Computed values

We ran PBEsol on the CdAl2(1 0 0) surface (space group I4/mmm, #139) (6.1 Å film) and found that its WF is 4.35 eV.
We ran PET-OMat-S (machine-learned potential) on β-PbLi and found that its ΔH_f is -0.29 eV atom⁻¹. In experiments on it, the formation enthalpy is -61.2 kJ/mol (β-brass type, 298 K).
When the (001) surface of TiGe2O6 (space group C2) (17.3 Å film) is calculated with LAK, the VBM depth below vacuum is 8.78 eV.
When monoclinic Ga2S3 (space group Cc) is calculated with RPBE (remark: doubtful: it includes the strain energy of another functional's geometry), the ΔH_f is -0.61 eV atom⁻¹. Experimentally, Ga2S3 (Cc) has a formation enthalpy of -516.3 kJ/mol (298 K).
When Se substituting for I in Th2SbO2I (space group P4mm) (1 in 4) is calculated with AM05 (remark: doubtful: it includes the strain energy of another functional's geometry), the substitution energy E_sub is -0.61 eV.
When the (110) surface of zinc-blende GaAs (space group F-43m) (4.0 Å film) is calculated with PET-OMat-S (machine-learned potential), the surface energy σ is 0.44 J/m2. Experiment gives the (110) surface of GaAs (F-43m) a surface energy of 0.73 J/m² (single crystal, (110) face, indentation bend fracture).
We ran HSE06@PBE on the Bi2Li9Sb(0 0 1) surface (space group Immm, #71) (7.0 Å film) and found that its electron affinity (EA) is 3.37 eV.
We ran PBEsol on zinc substituting for iron in NiCoFe (space group I4mm, #107) (11.1% Zn) and found that its lattice parameter along the a axis is 2.458 angstrom, its unit-cell parameter c is 10.62 angstrom, its average of the 12 shortest interatomic distances from the doping site is 2.506 angstrom and its per-atom volume change ΔV/V_0 is 0.315 %.
When a 2D form of WSSe (space group R3m, #160) (1 layer) is calculated with RPBE (remark: doubtful), the electron affinity (EA) is 3.11 eV.
We ran SevenNet-l3i5 (machine-learned potential) on the SOD-MgO(0 0 1) surface (3.8 Å film) and found that its surface energy σ is 2.26 J/m2. In experiments on MgO (Fm-3m), the surface energy is 1.2 J/m² ((001) face, extrapolated to 0 K).
When Cd4STe2Se (space group Pmm2, #25) is calculated with Stillinger-Weber (force field), the Voigt–Reuss–Hill shear modulus is 25.26 GPa, the VRH-averaged elastic modulus E is 64.51 GPa, the highest zone-center phonon frequency of the computed cell is 351.0 cm-1, the energy relative to the composition-weighted average of Cd4SSe3 and Cd4STe3 in their Pmm2 forms is 10.07 meV per atom, the Voigt-Reuss-Hill Poisson ratio ν_VRH is 0.277 and the isotropic aggregate V_P is 3.803 km/s.
We ran PBEsol on the (010) surface of GeCSi6 (space group Cm) (9.1 Å film) and found that its calculated energy gap is 0.00 eV.
When the 3C-SiC(1 1 0) surface (space group F-43m, #216) (4.6 Å film, hydrogen-capped) is calculated with PBE, the VBM depth below vacuum is 5.25 eV.
When a 2D form of MoSeTe (space group P63mc, #186) (2 layers) is calculated with rVV10, the cleavage energy E_cl is 0.52 J/m2.
When Ag (space group Fm-3m, #225) is calculated with r2SCAN, the average volume per atom is 17.3 Å³ per atom. As measured, it has a volume of 16.87 Å³/atom (diffraction).
We ran PBE on a sheet of In2SeS and found that its lattice parameter along the a axis is 4.003 angstrom and its vertical distance between the top and bottom atoms is 5.273 angstrom.
When a 2D form of MoWSe2Te2 is calculated with PBEsol, the directionally averaged hole effective mass (harmonic mean) is 0.637 mₑ.
We ran PBE on Ga5P2As3 (space group Imm2) (remark: doubtful: it includes the strain energy of another functional's geometry) and found that its ΔH_f is -0.37 eV atom⁻¹.
We ran WC on the ScYN2(1 1 0) surface (space group P4/mmm, #123) (11.8 Å film) (remark: doubtful: it includes the strain energy of another functional's geometry) and found that its surface energy σ is 1.15 J/m2.
When Cu2AgCo (space group P3m1, #156) is calculated with LDA, the magnetization M is 0.41 μB/atom.
When Ni2CeSiGe (space group I4mm, #107) is calculated with PBE, the average volume per atom is 16.2 Å³ per atom.
When a neutral Si vacancy (site 1 of 6) in Ge5Si3 (space group P1) (32-atom cell, Si-rich) is calculated with PBE, the formation energy is 2.01 eV.
We ran LDA on the Al5PAs3Sb(11-20) surface (space group R3m, #160) (6.1 Å film) and found that its electron affinity (EA) is 5.03 eV.
We ran PBE+D3(BJ) on α-CsPbI3 (space group Pm-3m) and found that its calculated energy gap is 1.34 eV.
We ran r²SCAN+rVV10 on a 2D form of YCl (space group R-3m, #166) (1 layer) (remark: doubtful: it includes the strain energy of another functional's geometry) and found that its ΔH_f is -1.71 eV atom⁻¹.
We ran LDA on the (100) surface of TiSi (space group Cmmm) (10.8 Å film) (remark: doubtful) and found that its mean density of states in a window of roughly ±0.2 eV centred on E_F is 0.647 states/eV per atom.
We ran PBE+D3(BJ) on indium substituting for bismuth (site 1 of 3) in tsumoite (BiTe) (1 in 18) and found that its substitution energy E_sub is 0.02 eV.
We ran PBE on In substituting for Si (site 2 of 2) in SnSi2Ge3 (space group P3m1) (1 in 8) and found that its substitution energy E_sub is 0.34 eV.
When Al3Sc4N7 (space group R-3m, #166) is calculated with r2SCAN, the lattice parameter along the a axis is 3.058 angstrom and the unit-cell parameter c is 52.30 angstrom.
We ran PBEsol on neutral sulfur on the tungsten site in a sheet of WS2 (36-atom cell, W-rich) and found that its formation energy is 7.37 eV.
We ran PBE on W substituting for Ti in Hf2ZrTiN4 (space group P2/m) (1 in 4) and found that its substitution energy E_sub is 3.32 eV.
We ran r2SCAN on Pb substituting for Ag in ScAgSn (space group P-62m) (16.7% Pb) and found that its unit-cell parameter c is 4.264 angstrom, its average of the 12 shortest interatomic distances from the doping site is 3.229 angstrom and its per-atom volume change ΔV/V_0 is 4.600 %.